{"formula": "AlGa4InSb6", "sg": "Pm", "xc": "SevenNet-0 (machine-learned potential)", "modulus of rigidity (Hill average) [GPa]": 14.96, "Young's modulus (Voigt–Reuss–Hill average) [GPa]": 39.97, "Γ-point frequency of the computational cell's topmost phonon branch [1/cm]": 286.8, "mixing energy relative to In5AlSb6 and Ga5AlSb6 in the Pm structure [meV/atom]": 3.237}
{"formula": "Sc2O3", "sg": "R-3c", "xc": "MACE-MPA-0 (machine-learned potential)", "modulus of rigidity (Hill average) [GPa]": 83.25, "Young's modulus (Voigt–Reuss–Hill average) [GPa]": 213.5, "C11 [GPa]": 299.1, "C12 [GPa]": 133.4, "C13 [GPa]": 97.60, "C33 [GPa]": 234.1, "observed": "Sc2O3 (Ia-3): shear modulus 90.5 GPa (on a polycrystal), Young's modulus 228 GPa (polycrystal, 99.8% dense, ultrasonic pulse-echo)"}
{"formula": "GeHf2N8Si3", "sg": "Pm", "xc": "MACE-MPA-0 (machine-learned potential)", "modulus of rigidity (Hill average) [GPa]": 43.85, "Young's modulus (Voigt–Reuss–Hill average) [GPa]": 120.1, "Γ-point frequency of the computational cell's topmost phonon branch [1/cm]": 867.3}
{"formula": "Si7Sn9", "sg": "Cm", "xc": "DFT-LDA", "modulus of rigidity (Hill average) [GPa]": 39.88, "Young's modulus (Voigt–Reuss–Hill average) [GPa]": 98.78, "Poisson's ratio νH in the Hill approximation": 0.238, "empirically estimated Vickers hardness [GPa]": 6.022}
{"formula": "CoCu", "sg": "Pmmn", "xc": "MEAM (force field)", "modulus of rigidity (Hill average) [GPa]": 63.93, "Young's modulus (Voigt–Reuss–Hill average) [GPa]": 169.7, "Poisson's ratio νH in the Hill approximation": 0.327, "longitudinal acoustic velocity (polycrystalline average) [km s⁻¹]": 5.346, "S-wave velocity of the polycrystalline material [km s⁻¹]": 2.709, "Debye characteristic temperature from elastic data [K]": 398.5}
{"formula": "Cd2Zn2Te3Se", "sg": "R3m", "xc": "Stillinger-Weber (force field)", "modulus of rigidity (Hill average) [GPa]": 22.84, "Young's modulus (Voigt–Reuss–Hill average) [GPa]": 59.56, "C11 [GPa]": 83.26, "C12 [GPa]": 35.19, "C13 [GPa]": 32.97, "C33 [GPa]": 86.81}
{"formula": "CuIrO3", "sg": "R-3c", "xc": "SevenNet-0 (machine-learned potential)", "modulus of rigidity (Hill average) [GPa]": 36.19, "Young's modulus (Voigt–Reuss–Hill average) [GPa]": 102.9, "C11 [GPa]": 312.5, "C12 [GPa]": 248.8, "C13 [GPa]": 190.4, "C33 [GPa]": 210.8}
{"formula": "Cd2MgS4Zn", "sg": "Pm", "xc": "DFT (PBEsol)", "modulus of rigidity (Hill average) [GPa]": 19.99, "Young's modulus (Voigt–Reuss–Hill average) [GPa]": 54.24, "Poisson's ratio νH in the Hill approximation": 0.357}
{"formula": "CsH2Rb", "sg": "R-3m", "xc": "DFT (PBEsol)", "modulus of rigidity (Hill average) [GPa]": 8.32, "Young's modulus (Voigt–Reuss–Hill average) [GPa]": 20.11, "C11 [GPa]": 21.58, "C12 [GPa]": 5.43, "C13 [GPa]": 7.25}
{"formula": "CHfN2Zr2", "sg": "I4mm", "xc": "SevenNet-0 (machine-learned potential)", "modulus of rigidity (Hill average) [GPa]": 116.6, "Young's modulus (Voigt–Reuss–Hill average) [GPa]": 301.4, "C11 [GPa]": 388.6, "C12 [GPa]": 200.3, "C13 [GPa]": 130.8, "C33 [GPa]": 478.3}
{"formula": "rock-salt PY", "xc": "WC", "modulus of rigidity (Hill average) [GPa]": 62.24, "Young's modulus (Voigt–Reuss–Hill average) [GPa]": 152.5, "C11 [GPa]": 221.9, "C12 [GPa]": 27.52, "C44 [GPa]": 45.82, "Poisson's ratio νH in the Hill approximation": 0.225}
{"formula": "INa3S", "sg": "Pm-3m", "xc": "DFT (PBE)", "modulus of rigidity (Hill average) [GPa]": 11.35, "Young's modulus (Voigt–Reuss–Hill average) [GPa]": 28.34, "C11 [GPa]": 43.26, "C12 [GPa]": 6.61, "C44 [GPa]": 8.15}
{"formula": "NbSi8Ti2Zr", "sg": "Cm", "xc": "SevenNet-l3i5 (machine-learned potential)", "modulus of rigidity (Hill average) [GPa]": 71.93, "Young's modulus (Voigt–Reuss–Hill average) [GPa]": 186.4, "Γ-point frequency of the computational cell's topmost phonon branch [1/cm]": 413.3, "mixing energy relative to TiNbSi4 and TiZrSi4 in the Amm2 structure [meV/atom]": 1.671, "Poisson's ratio νH in the Hill approximation": 0.295, "longitudinal acoustic velocity (polycrystalline average) [km s⁻¹]": 7.329}
{"formula": "Al2CuNi", "sg": "P4/mmm", "xc": "PET-OMat-S (machine-learned potential)", "modulus of rigidity (Hill average) [GPa]": 55.80, "Young's modulus (Voigt–Reuss–Hill average) [GPa]": 147.4, "C11 [GPa]": 170.1, "C12 [GPa]": 123.2, "C13 [GPa]": 121.1, "C33 [GPa]": 163.2}
{"formula": "Mo3S5SeTe2W", "sg": "Pm", "xc": "SevenNet-l3i5+D3(BJ) (machine-learned potential)", "modulus of rigidity (Hill average) [GPa]": 20.44, "Young's modulus (Voigt–Reuss–Hill average) [GPa]": 54.91, "Γ-point frequency of the computational cell's topmost phonon branch [1/cm]": 438.2, "mixing energy relative to WMo3Se6Te2 and WMo3S6Te2 in the Pm structure [meV/atom]": -0.621, "Poisson's ratio νH in the Hill approximation": 0.343}
{"formula": "Ge6Ni7Zr4", "sg": "Im-3m", "xc": "SevenNet-l3i5 (machine-learned potential)", "modulus of rigidity (Hill average) [GPa]": 59.59, "Young's modulus (Voigt–Reuss–Hill average) [GPa]": 158.4, "C11 [GPa]": 234.3, "C12 [GPa]": 114.9, "C44 [GPa]": 59.50, "Γ-point frequency of the computational cell's topmost phonon branch [1/cm]": 259.6}